We ran DFT (LDA) on tetragonal Y2AsN in No. 123 and found that its volume per atom is 19 Å³ per atom.

Experiment gives CO2 (Pa-3) at ambient pressure a volume of 14.82 Å³/atom (150 K, diffraction). When CO2 in P42/mnm (at 4 GPa) is calculated with r²SCAN+D3(BJ), the volume per atom is 11 Å³ per atom.

We ran DFT (r2SCAN) on monoclinic SrLa2F8 in No. 12 and found that its volume per atom is 15 Å³ per atom.

We ran PET-MAD-S 1.6 (machine-learned potential) on Mg2Cd2Te3S in Pm and found that its volume per atom is 34 Å³ per atom.

We ran BEEF-vdW on monoclinic HfSn2PtS8 in No. 12 (biaxial ε∥ = -1.5%, (100) plane) and found that its volume per atom is 23 Å³ per atom.

We ran DFT-PBEsol on rhombohedral Cd3Mg2Se5 in No. 160 and found that its volume per atom is 27 Å³ per atom.

We ran TM on Mg2CdZnTe4 in P-4m2 and found that its volume per atom is 32 Å³ per atom.

When CsAgO2 in C2/c is calculated with r²SCAN+D4, the volume per atom is 24 Å³ per atom.